Simulation summary

* monoclinic Ge1 N4 Si2 [Pm, #6], S on the N site (S<sub>N</sub>) (site 5 of 8), 1 in 16: GGA-PBEsol lattice constant a 7.886 Å, lattice constant b 2.999 Å, lattice constant c 7.930 Å, mean distance from the doped site to its 3 nearest neighbours 2.193 Å, change in volume per atom 4.595 %
* rhombohedral Be1 F6 Pd1 [R-3, #148]: GGA-PBE lattice constant a 4.831 Å, lattice constant c 12.77 Å
* InGa2As3 [Cm], under +0.8% of biaxial strain in the (10-10) plane ({211} on the underlying cubic axes): GGA-PBEsol lattice constant a 7.063 Å, lattice constant b 4.137 Å, lattice constant c 10.17 Å
* hexagonal In2 Mg1 N4 Ti1 [P-6m2, #187]: GGA-PBEsol lattice constant a 3.516 Å, lattice constant c 9.807 Å, density 5.659 g/cm³, mean distance to the nearest neighbour 2.067 Å, shortest distance between two atoms 2.030 Å
* trigonal Ga1 In3 S1 Se3 [P3m1, #156], under -1.5% of biaxial strain in the (0001) plane (on the ordered crystal's own axes): PBE+D3(BJ) lattice constant a 3.867 Å, lattice constant c 16.60 Å
* fcc zirconium: GGA-PBEsol lattice constant a 4.466 Å, density 6.805 g/cm³, mean distance to the nearest neighbour 3.158 Å, mean distance from Zr to its 12 nearest neighbours 3.158 Å [expt.: Zr (hexagonal, P63/mmc): density 6.49 g/cm³]
* HfZr2S6 [P-3m1]: GGA-PBEsol lattice constant a 4.686 Å, lattice constant c 8.680 Å
* orthorhombic As1 Ge1 Se1 [Pnna, #52]: PBE+D3(BJ) lattice constant a 5.113 Å, lattice constant b 10.19 Å, lattice constant c 11.48 Å, density 5.030 g/cm³, mean distance to the nearest neighbour 2.415 Å, mean spacing of the layers 5.740 Å [expt.: a = 5.062, b = 10.117, c = 11.687 Å (diffraction, on the paper's own axes), density 5.03 g/cm³ (X-ray density, X-ray diffraction)]
* tetragonal Al4 Co1 Cu2 Ir1 [P4mm, #99]: GGA-PBEsol lattice constant a 2.946 Å, lattice constant c 11.64 Å
* zinc-blende InP [F-43m]: GGA-PBE lattice constant a 5.959 Å, density 4.575 g/cm³, mean distance to the nearest neighbour 2.580 Å, mean distance from P to its 4 nearest neighbours 2.580 Å [expt.: a = 5.869 Å (cubic), density 4787 kg/m³, or 4.787 g/cm³ (cubic -43m)]
* rhombohedral C1 Ge1 Hf1 W1 [R3m, #160]: r²SCAN lattice constant a 3.264 Å, lattice constant c 18.98 Å
* FeCoPtNi [Pmmm], under -1% of biaxial strain in the (001) plane ({001} on the underlying tetragonal axes): GGA-PBE lattice constant a 3.606 Å, lattice constant b 3.627 Å, lattice constant c 3.773 Å
* Ga2AlAs3 [P3m1]: r²SCAN lattice constant a 4.010 Å, lattice constant c 9.818 Å, density 4.750 g/cm³, mean distance to the nearest neighbour 2.453 Å, shortest distance between two atoms 2.451 Å
* MgCdZnTe<sub>3</sub> [P3m1], boron dopant on a zinc site, site fraction 1/4: r²SCAN lattice constant a 4.480 Å, lattice constant c 10.97 Å, mean distance from the doped site to its 4 nearest neighbours 2.446 Å, change in volume per atom -2.226 %
* orthorhombic H1 In1 O2 [Pmn2<sub>1</sub>, #31]: r²SCAN lattice constant a 3.294 Å, lattice constant b 4.603 Å, lattice constant c 5.294 Å [expt.: a = 3.27, b = 4.56, c = 5.26 Å (diffraction, on the paper's own axes)]
* orthorhombic Al1 Li2 O4 V1 [Pmmn, #59]: GGA-PBEsol lattice constant a 4.033 Å, lattice constant b 6.511 Å, lattice constant c 5.898 Å
* trisilicon tetranitride, slab cut parallel to the (0001) plane, about 7 Å thick: GGA-PBE lattice constant a 7.686 Å, mean distance to the nearest neighbour 1.688 Å, height between the outermost atoms 6.398 Å
* monoclinic Cd3 S3 Se2 Zn2 [Cm, #8]: r²SCAN lattice constant a 7.066 Å, lattice constant b 4.080 Å, lattice constant c 17.01 Å
* monoclinic Bi4 S3 Te3 [Cm, #8]: PBE+D3(BJ) lattice constant a 7.250 Å, lattice constant b 4.186 Å, lattice constant c 19.29 Å
* Pd1 Pt1, slab cut parallel to the (101) plane, about 14 Å thick ({111} on the underlying cubic axes): GGA-PBEsol lattice constant a 2.753 Å, lattice constant b 4.764 Å, mean distance to the nearest neighbour 2.732 Å, height between the outermost atoms 11.31 Å
* gallium(II) selenide, Sn on the Ga site (Sn<sub>Ga</sub>) in a sheet, 1 in 18: GGA-PBEsol lattice constant a 3.788 Å, height between the outermost atoms 4.988 Å, mean distance from the doped site to its 4 nearest neighbours 2.683 Å, change in area per atom 1.644 %
* triclinic Cd8 Hg1 S2 Se10 Zn3 [P1, #1], As on the Se site (As<sub>Se</sub>) (site 4 of 10), 1 in 10: GGA-PBE lattice constant a 8.180 Å, lattice constant b 8.407 Å, lattice constant c 11.12 Å, mean distance from the doped site to its 4 nearest neighbours 2.540 Å, change in volume per atom -0.250 %
* hexagonal Hf3 Mg2 O8 [P6<sub>3</sub>mc, #186], Cu on the Mg site (Cu<sub>Mg</sub>) (4-fold site), 1 in 4: r²SCAN lattice constant a 6.306 Å, lattice constant c 9.205 Å, mean distance from the doped site to its 4 nearest neighbours 2.038 Å, change in volume per atom -0.424 %
* trigonal Cd7 Se8 Zn1 [P3m1, #156]: GGA-PBEsol lattice constant a 4.262 Å, lattice constant c 27.97 Å
* orthorhombic B3 N4 Sc1 [Imm2, #44], Si on the B site (Si<sub>B</sub>) (site 4 of 4), 16.7% Si: PBE+D3(BJ) lattice constant a 2.694 Å, lattice constant b 24.78 Å, lattice constant c 4.491 Å, mean distance from the doped site to its 3 nearest neighbours 1.692 Å, change in volume per atom 0.013 %
* FeCo5 [Cm]: GGA-PBEsol (remark: doubtful: the cell may not be fully relaxed) lattice constant a 12.76 Å, lattice constant b 2.454 Å, lattice constant c 9.079 Å
* orthorhombic Ga2 In1 N3 [Fmm2, #42]: rVV10 (remark: doubtful) lattice constant a 6.047 Å
* rhombohedral Al3 O6 Sc1 [R3, #146]: GGA-PBEsol lattice constant a 4.930 Å, lattice constant c 13.26 Å
* tetragonal Ge1 Ir1 La1 [I4<sub>1</sub>md, #109], Pb on the Ir site (Pb<sub>Ir</sub>), 1 in 10: r²SCAN lattice constant a 4.359 Å, lattice constant c 14.63 Å, mean distance from the doped site to its 3 nearest neighbours 2.710 Å, change in volume per atom 2.036 %
* orthorhombic Mg1 O4 Zn3 [Amm2, #38]: GGA-PBE lattice constant a 3.295 Å, lattice constant b 7.928 Å, lattice constant c 7.903 Å, density 4.576 g/cm³, mean distance to the nearest neighbour 1.970 Å, shortest distance between two atoms 1.962 Å
* NiAs-type aluminium phosphide, As on the P site (As<sub>P</sub>), under -0.5% of biaxial strain in the (0001) plane, 1 in 36: GGA-PBEsol lattice constant a 3.552 Å, lattice constant c 5.786 Å, mean distance from the doped site to its 6 nearest neighbours 2.571 Å, change in volume per atom 0.222 %
* rhombohedral Ga1 In1 S3 [R32, #155], Cd on the In site (Cd<sub>In</sub>), 1 in 6: GGA-PBEsol lattice constant a 6.360 Å, lattice constant c 17.11 Å, mean distance from the doped site to its 6 nearest neighbours 2.636 Å, change in volume per atom 0.028 %